Calculated properties

Calculations on LaYCoCu (space group Amm2) with r2SCAN yield a shortest Co–Cu bond length of 2.65 Å, a shortest Y–Co bond length of 2.86 Å and a shortest La–Cu bond length of 2.94 Å.
With r2SCAN, we obtain for Eu₂CoAl₄Ge₂ (space group I4/mmm) a calculated electronic band gap of 0.00 eV.
With r2SCAN, we obtain for NaTl(BF4)2 (space group P-3) a convex hull distance ΔE_hull of 7 meV per atom, a cohesive energy of the solid of 4.88 eV atom⁻¹, a ρ_calc of 3.73 g/cm^3 and a spin-orbit-corrected formation energy per atom of -2.980 eV atom⁻¹.
In the lab, BeO (P63mc) shows a band gap of 10.5 eV (300 K, average over anisotropy). With HSE06, we obtain for BeO (space group P42/mnm) a calculated electronic band gap of 9.14 eV.
In experiments on YPt3 (Pm-3m), the formation enthalpy is -348 kJ/mol (give or take 0.021, by direct synthesis calorimetry). With r2SCAN, we obtain for L12 YPt₃ (space group Pm-3m) a formation energy per atom of -1.06 eV atom⁻¹.
Calculations on NiCu₃Al₆ (space group P3m1) with r2SCAN yield an atomic volume of 14.2 Å³ per atom.
With r2SCAN, we obtain for MgPt5 (space group Cmmm) a stiffness matrix element C44 of 114 GPa, a stiffness matrix element C55 of 116 GPa and a stiffness matrix element C66 of 91.8 GPa.
With r2SCAN, we obtain for Mn3Co4Ge6 (space group Cmm2) a shortest Co–Ge bond length of 2.36 Å, a shortest Mn–Ge bond length of 2.51 Å and a nearest-neighbour spacing d(Ge–Ge) of 2.59 Å.
With r2SCAN+rVV10, we obtain for AgAlP₂Se₆ (space group C2) a mean Ag Bader volume of 19.3 Å^3, a mean Al Bader volume of 5.8 Å^3, a mean P Bader volume of 14.9 Å^3 and a mean Se Bader volume of 30.1 Å^3.
With r2SCAN+rVV10, we obtain for C₁₁H₁₀O₂ (space group P2₁) an electron effective mass along [101] of 1.2 m_0 and an electron effective mass along [010] of 3.2 m_0.
Calculations on C8H6ClN2S2 (space group P21) with r2SCAN+rVV10 yield a convex hull distance ΔE_hull of 313 meV per atom, a cohesive energy of the solid of 4.85 eV atom⁻¹ and a ρ_calc of 1.73 g/cm^3.
With r2SCAN+U, we obtain for K₂CaNpF₈ (space group I-4m2) a shortest Np–F bond length of 2.29 Å, a shortest Ca–F bond length of 2.42 Å and a shortest K–F bond length of 2.60 Å.